AlFeCr7Ta3 in P3m1 by SevenNet-0 (machine-learned potential) -> atomic volume 14 Å^3/atom
Ga2TeSe in P-6m2 by rev-vdW-DF2 -> atomic volume 28 Å^3/atom
VTe5 in Cmcm by r²SCAN+rVV10 -> atomic volume 32 Å^3/atom
Al3Ni4MgCa2 in P-4m2 by r2SCAN -> atomic volume 17 Å^3/atom
Li3AgLu4S8 in P-3m1 by PET-OMat-S (machine-learned potential) -> atomic volume 20 Å^3/atom
InNi2Np2 in P4/mbm by PBEsol (remark: not the ground state) -> atomic volume 18 Å^3/atom
W2MoCo2Ni7 in C2/m, -3% biaxial strain in the (010) plane by EAM (force field) (remark: doubtful: it relaxed to a cell whose proportions differ from the given one's by over 8%) -> atomic volume 12 Å^3/atom
SnCo7 in Fm-3m, under uniaxial strain of +0.8% in the [110] direction by PBEsol -> atomic volume 11 Å^3/atom
TlScSe2O8 in P-3m1 by BLYP -> atomic volume 19 Å^3/atom
HfNi2Si2 in I4/mmm, -0.5% uniaxial strain along [110] by r2SCAN -> atomic volume 13 Å^3/atom
CuPdRh6 in C2/m, 83% unlike-species pairs, C2/m ordering by PET-OMAD-S (machine-learned potential) -> atomic volume 13 Å^3/atom
AlGaAu2Y in P4/nmm by r2SCAN -> atomic volume 19 Å^3/atom
AuTa2 in Fmmm by PBEsol -> atomic volume 17 Å^3/atom
CuLi2Au9 in Cmmm by SevenNet-l3i5 (machine-learned potential) -> atomic volume 17 Å^3/atom
GaMnCo2 in P4/mmm, 33% unlike-species pairs, P4/mmm ordering by r2SCAN -> atomic volume 12 Å^3/atom
Cd2Zn4Ru in I4/mmm by PBEsol -> atomic volume 17 Å^3/atom
BaLaNO in R3m by r2SCAN -> atomic volume 20 Å^3/atom
C8H28F10N4O2Ti2 in P21/c, pressure: 2.5 GPa by PBEsol (remark: not the ground state; doubtful) -> atomic volume 7 Å^3/atom; vs measured: C8H28F10N4O2Ti2 (P21/c) at ambient pressure: volume 8.26 Å³/atom (293 K, diffraction)
C18H18Cl2N2O2 in P-1 by PET-OMat-S+D3(BJ) (machine-learned potential) -> atomic volume 10 Å^3/atom; vs measured: volume 10.47 Å³/atom (295 K, diffraction)
Sn7S2Se2Te3 in C2/m by PET-OMat-S (machine-learned potential) -> atomic volume 29 Å^3/atom
GeS2 in P42/nmc, pressure: 1 GPa by rVV10 -> atomic volume 22 Å^3/atom; vs measured: GeS2 (I-42d) at ambient pressure: volume 22.88 Å³/atom (diffraction)
K2CdGeSe4 in I-4 by PBEsol+D3 (remark: doubtful: it relaxed to a cell whose proportions differ from the given one's by over 8%) -> atomic volume 29 Å^3/atom
NbWPtCu in Pmm2, at 8 GPa by HSE06 -> atomic volume 15 Å^3/atom
SnU in P4/mmm by OFR2 (remark: doubtful: it relaxed to a cell whose proportions differ from the given one's by over 8%) -> atomic volume 24 Å^3/atom